Calculated properties

compound	space group	method	result	expt.
Cs8WMo3O16	Pm	DFT-HSE06	computed least direct gap 6.33 eV; computed band gap with spin-orbit coupling 6.33 eV; density 4.39 g/cm³; energy above competing phases 0 meV/atom	-
BiSeI	P6_3mc	HSE06+D3	computed least direct gap 2.00 eV; computed band gap with spin-orbit coupling 0.73 eV; density 7.08 g/cm³; energy above competing phases 26 meV/atom	BiSeI (Pnma): smallest direct gap 1.39 eV (film, room-temperature photoluminescence peak), density 7.16 g/cm³ (298 K, X-ray); BiSeI (SbSI type, Pnma): band gap 1.32 eV
PbLaO2Cl	I4mm	r²SCANh	computed least direct gap 4.46 eV; density 6.55 g/cm³	-
Cs2RbTlBr6	Fm-3m	DFT-HSE06	computed least direct gap 2.76 eV	-
EuHfO3	I4/mcm	DFT-r2SCAN	computed least direct gap 0.59 eV	-
Pd3TeO6	P-3m1	HSE06+D3	computed least direct gap 2.49 eV; density 6.68 g/cm³; energy above competing phases 103 meV/atom	-
RbAgPO4	P2/c	DFT-r2SCAN	computed least direct gap 0.76 eV	-
Li2Be2GeO5	Pna21	r²SCANh	computed least direct gap 6.36 eV; density 3.56 g/cm³; energy above competing phases 59 meV/atom	-
Rb2Be3(CN2)4	C2	DFT-r2SCAN	computed least direct gap 4.42 eV	-
BeBO2Br	P2_1	DFT-HSE06	computed least direct gap 4.42 eV	-
BaSrAuBi	P4/nmm	DFT-r2SCAN	computed least direct gap 1.05 eV	-
LuHSe	P-6m2	DFT-HSE06	computed least direct gap 2.72 eV	-
LiNiMn2F7	Imma	r²SCAN+U	computed least direct gap 4.03 eV	-
Be2HBO3F2	P1	DFT-HSE06	computed least direct gap 8.06 eV	-
RbNaO	R-3m	DFT-HSE06	computed least direct gap 2.17 eV	-
NaAuTe2	P4/mbm	HSEsol	computed least direct gap 1.13 eV; density 6.68 g/cm³; energy above competing phases 43 meV/atom	-
Na4FeO4	C2/c	r²SCAN+U	computed least direct gap 0.65 eV	-
FeGa3O6	Cm	DFT-HSE06	computed least direct gap 3.73 eV	Ga1.5Fe0.5O3 (alloy, C2/m): smallest direct gap 3.68 eV (film, doped, optical transmission)
RbGe3AsS5	C2	DFT-HSE06	computed least direct gap 2.02 eV	-
CsTlSn2Te6	P3_1	DFT-HSE06	computed least direct gap 1.50 eV	-
HfTi2N3I3	Pmmn	DFT-HSE06	computed least direct gap 1.15 eV	-
KNbSiO5	P-3m1	DFT-r2SCAN	computed least direct gap 2.84 eV	-
Cl	Cmce	DFT-HSE06	computed least direct gap 3.80 eV	-
chalcopyrite MgSiN2	I-42d	DFT-HSE06	computed least direct gap 4.96 eV	MgSiN2 (Pna21): smallest direct gap 6.35 eV (film, optical transmittance)